Calculated properties

[PET-MAD-S 1.6 (machine-learned potential)] Cu2Zr3Ti [P4mm]: average volume per atom = 18.2 Å3/atom
[HSE06 hybrid DFT] L12 HfPt3 [Pm-3m]: average volume per atom = 15.9 Å3/atom [measured: HfPt3 (P63/mmc): volume = 15.83 Å³/atom (diffraction)]
[r2SCAN meta-GGA] MnGaAl2 [I4/mmm]: average volume per atom = 14.3 Å3/atom
[DFT (PBEsol)] Cd2GeSiP4 [I-4], at 3 gigapascals: average volume per atom = 20.8 Å3/atom
[optB86b-vdW] BeH2 [I-42d], -1.2% [100] uniaxial strain: average volume per atom = 7.9 Å3/atom [measured: unstrained BeH2 (Ibam): volume = 8.09 Å³/atom (diffraction)]
[rVV10] ZrMoSe3Te [P3m1]: average volume per atom = 24.6 Å3/atom
[DFT (PBEsol)] VZrHf2N4 [P-6m2]: average volume per atom = 10.8 Å3/atom
[DFT-LDA] BiNaO2 [C2/c]: average volume per atom = 14.4 Å3/atom [measured: volume = 15.60 Å³/atom (diffraction)]
[PET-OMat-S (machine-learned potential)] Cd3Sn2Se2Te3 [R3m]: average volume per atom = 28.3 Å3/atom
[HSE03] RbMoF6 [R-3]: average volume per atom = 17.7 Å3/atom
[N12] Sc2Sr3O5Se [P4/mmm]: average volume per atom = 16.2 Å3/atom
[r2SCAN+rVV10] Ca2La2CuAgP4 [Cm]: average volume per atom = 24.2 Å3/atom
[r2SCAN meta-GGA] TiZr2HfO8 [Pm], (001) in-plane biaxial strain of +3%: average volume per atom = 20.1 Å3/atom
[PET-OMAD-S (machine-learned potential)] Sc3As2S [P-3m1], (0001) in-plane biaxial strain of +3.6%: average volume per atom = 19.7 Å3/atom
[DFT (PBEsol)] AuPd2In [I4/mmm]: average volume per atom = 16.3 Å3/atom
[optB86b-vdW] Ag2LiSbS4 [I-4]: average volume per atom = 23.1 Å3/atom
[DFT-LDA] NaBC [P63/mmc]: average volume per atom = 9.1 Å3/atom
[r2SCAN meta-GGA] Sr4P3N [Cm]: average volume per atom = 31.3 Å3/atom
[rVV10] Al2Ga2TeSe5 [Cm]: average volume per atom = 25.0 Å3/atom
[vdW-DF3-opt1] Zn4S2SeTe [Pm]: average volume per atom = 22.2 Å3/atom
[MACE-MPA-0 (machine-learned potential)] GaZnIr2 [P4/mmm]: average volume per atom = 14.0 Å3/atom
[r2SCAN meta-GGA] InSc2YN4 [P4mm], (001) in-plane biaxial strain of +1.5%: average volume per atom = 12.9 Å3/atom
[HSE06 hybrid DFT] AgBa2 [I4/mmm]: average volume per atom = 45.1 Å3/atom
[DFT (PBEsol)] NbZnLaSrO6 [P1]: average volume per atom = 12.6 Å3/atom
[HSE06 hybrid DFT] CsBr2 [C2/m]: average volume per atom = 48.5 Å3/atom
[optB88-vdW] CdAg2GeSeTe3 [Cm]: average volume per atom = 31.4 Å3/atom
[PET-MAD-S 1.6 (machine-learned potential)] Zn4CuPtLa2 [Amm2]: average volume per atom = 19.6 Å3/atom
[r2SCAN meta-GGA] Y2ScAlN4 [R3m]: average volume per atom = 12.2 Å3/atom
[DFT (PBEsol)] CuRh3 [P4/mmm]: average volume per atom = 13.0 Å3/atom
[SevenNet-l3i5 (machine-learned potential)] NiRuNbMg [F-43m]: average volume per atom = 15.0 Å3/atom
[r2SCAN+rVV10] Au2CoSnS4 [I-42m]: average volume per atom = 21.2 Å3/atom
[PET-MAD-S 1.6 (machine-learned potential)] wurtzite BeTe [P63mc], +2.4% biaxial strain in the (0001) plane: average volume per atom = 23.7 Å3/atom